We ran r2SCAN on Ru<sub>3</sub>Pt in Imm2 and found that its transverse elastic wave velocity in the polycrystal is 3.151 km s⁻¹ and its Debye temperature from elastic constants is 435.7 K.

We ran r2SCAN on AgYF<sub>4</sub> in P4/mmm and found that its CBM effective mass is 0.57 m_e.

When Sr<sub>2</sub>AgO<sub>2</sub>I in R-3m is calculated with SOGGA, the ε<sub>s</sub> is 8.0.

When Zr<sub>4</sub>PtIn<sub>3</sub> in P4/mmm is calculated with HSE06, the computed energy band gap is 0.00 eV.

Measurements on KSmS2 (R-3m) find a volume of 26.78 Å³/atom (293 K, diffraction). When KSmS<sub>2</sub> in R-3m is calculated with SCAN+rVV10, the average volume per atom is 26.7 A^3/atom.

We ran PBEsol on RuCu<sub>4</sub>Al<sub>5</sub> in C2/m (remark: without LO-TO splitting) and found that its highest-frequency Γ mode without LO–TO splitting is 376 cm⁻¹.

When AgMnF3 in Pm-3m (on the lattice of AgZnF3) is calculated with r²SCAN+SOC, the electronic density of states near the Fermi level (within about 0.2 eV) is 0.181 states/eV per atom, the maximum site-projected spin moment is 4.475 μ_B and the maximum on-site orbital magnetic moment (absolute value) is 0.005 μ_B.

We ran PBEsol on NbIr<sub>2</sub>Al<sub>5</sub> in I4/mmm (remark: without LO-TO splitting) and found that its highest-frequency Γ mode without LO–TO splitting is 381 cm⁻¹.

When Rb2Na2Cu2SbP in Pm is calculated with HSE06, the strong-absorption onset (α = 10 μm⁻¹) is 1.998 eV, the reflectivity at 589 nm is 30.51 %, the RI at 589 nm is 3.354, the k at 589 nm is 0.592, the RI at 193 nm is 1.219 and the k at 193 nm is 1.765.

When Hf<sub>3</sub>ZrP<sub>4</sub>O<sub>2</sub> in Amm2 is calculated with PBEsol, the electronic density of states near the Fermi level (within about 0.2 eV) is 0.161 states/eV per atom.

We ran rigid-ion Morse (force field) on Mg<sub>6</sub>SnO<sub>8</sub> in Fm-3m and found that its polycrystalline longitudinal sound velocity is 7.589 km s⁻¹, its transverse elastic wave velocity in the polycrystal is 4.339 km s⁻¹ and its Debye temperature from elastic constants is 652.8 K.

We ran SevenNet-0 (machine-learned potential) on Mg<sub>2</sub>FeTaN<sub>4</sub> in P2/m (remark: not the ground state) and found that its E<sub>form</sub> is -0.74 eV atom⁻¹.